Computed values

PBEsol+D3(BJ) run on Sr2F3Cl (R3m), (11-20) slab, 4.2 Å film finished: conduction band minimum below the vacuum level = 0.67 eV
rev-vdW-DF2 run on Hf2CN (P4/mmm), (1 1 0) slab, 4.5 Å film finished: computed band-gap energy = 0.00 eV
PET-OMat-S (machine-learned potential) run on Ru2PtNi2Al5 (P4/mmm) finished: formation energy from the elements = -0.72 eV/atom
r²SCAN run on HfTaZr2Fe8 (P3m1) finished: total magnetic moment per atom = 1.18 μ_B/atom
r²SCAN+rVV10 run on Cd5S2Se2Te (I-4m2), (1 0 0) slab, 8.6 Å film finished: conduction band minimum below the vacuum level = 4.17 eV
HSE06@PBE run on Na2LiN3O6 (Cm), neutral Va_O (site 1 of 2), 24-atom cell finished: computed HOMO-LUMO energy gap ΔE_HL = 2.607 eV, net magnetic moment of the simulation cell (spin only) = 2 μ_B, largest single-site spin moment (m_max) = 0.489 μ_B
LDA run on monoclinic KO3Cl, (0 1 0) slab, 11.2 Å film finished: conduction band minimum below the vacuum level = 2.12 eV
r²SCAN run on InGaAlN3 (P2_1) finished: smallest interatomic separation = 1.887 angstrom
WC run on rock-salt ZrN (Fm-3m), (001) surface, 11.4 Å film finished: DOS within ~0.2 eV of E_F = 0.325 states/eV per atom
PBEsol run on Na2Zn2S3 (P2_1/c), (0 1 0) slab, 7.1 Å film finished: surface energy γ = 0.38 J/m2
PBEsol run on hexagonal lanthanum(III) oxide (P-3m1), (0001) slab, 18.1 Å film finished: average nearest-neighbor distance = 2.416 angstrom, extent of the slab's atomic coordinates along the surface normal = 16.26 angstrom, smallest interatomic separation = 2.337 angstrom
BLYP run on W2CTa (R-3m) finished: DOS within ~0.4 eV of E_F = 0.600 states/eV per atom
PBE run on YF3 (yttrium trifluoride) (P-3m1), (10-10) slab, 10.2 Å film finished: valence band maximum below the vacuum level = 8.69 eV
LDA run on Au2PbP2 (Cmcm) finished: formation energy from the elements = -0.16 eV/atom
PBE+D3 run on Na6SbBi (P-6m2), (11-20) slab, 10.9 Å film finished: computed lowest direct bandgap = 0.365 eV
MS2 run on Al4PAs2Sb (R3m) finished: computed largest spacing between adjacent energy levels near the Fermi level = 0.749 eV, computed HOMO-LUMO energy gap ΔE_HL = 0.749 eV
PBEsol run on ScInGaN3 (P3m1), (11-20) slab, 4.8 Å film finished: average nearest-neighbor distance = 2.068 angstrom, extent of the slab's atomic coordinates along the surface normal = 3.449 angstrom, smallest interatomic separation = 1.935 angstrom
PBE run on NiGe (nickel germanide), (001)-oriented film, about 9 Å thick, with Si for the outermost Ge (remark: doubtful) finished: DOS within ~0.2 eV of E_F = 0.507 states/eV per atom
PBE run on HfTaNbC3 (P3m1) finished: unit-cell edge length a = 3.209 angstrom, unit-cell parameter c = 7.845 angstrom
HSE06@PBE run on HfSnO4 (Cmmm), (100) surface, 13.6 Å film finished: computed band-gap energy = 3.16 eV
PBE run on WPb2 (P6_222) finished: DOS within ~0.2 eV of E_F = 0.706 states/eV per atom
PBEsol run on YTaO4 (yttrium tantalate) (C2/m) finished: formation energy from the elements = -3.29 eV/atom; vs lab value: YTaO4 (M' monoclinic, P2/c): formation enthalpy -2067 kJ/mol (powder, 298 K, oxide melt solution calorimetry with literature oxide enthalpies)
PBE run on CsKAgSbCl6 (F-43m) finished: V/N = 31.2 Å^3/atom
PBEsol run on β-tin(IV) nitride (P6_3/m), (0001) slab, 6.9 Å film finished: valence band maximum below the vacuum level = 5.27 eV; vs lab value: Sn3N4 (Fd-3m): ionisation energy 5.9 eV (film)
PBEsol run on CoNiAl (P3m1), neutral Va_Ni, 27-atom cell finished: mean outward NN displacement Δr around the defect = -0.017 angstrom, largest displacement of a host atom = 0.073 angstrom
PBE+D3(BJ) run on W2Mo2SSe7 (P3m1), neutral Va_Mo (site 2 of 2), 36-atom cell finished: mean outward NN displacement Δr around the defect = -0.043 angstrom, largest displacement of a host atom = 0.049 angstrom
HSE06@PBE run on Mg3STe2 (P3m1), (11-20) surface, 6.5 Å film finished: computed band-gap energy = 3.18 eV
WC run on low cristobalite (silicon dioxide), neutral Va_Si, 24-atom cell, O-rich (remark: doubtful: it includes the strain energy of another functional's geometry) finished: formation energy = 7.59 eV
PET-OMat-S (machine-learned potential) run on PtNiCuAl3 (R3m) finished: bulk elastic modulus = 105 GPa
PBEsol run on VCrCl6, two-dimensional (2D) nanosheet finished: ω_max(Γ) of the simulation cell = 376.8 cm⁻¹, largest single-site spin moment (m_max) = 2.719 μ_B
rev-vdW-DF2 run on FeB-type hafnium monosilicide, (0 1 0) slab, 3.8 Å film finished: DOS within ~0.2 eV of E_F = 0.577 states/eV per atom
PBEsol run on NiAl, (110) film, about 10 Å thick, with Fe for the outermost Al finished: DOS within ~0.2 eV of E_F = 0.779 states/eV per atom, electron spin polarization in an energy window around E_F = -46.73 %, largest single-site spin moment (m_max) = 2.972 μ_B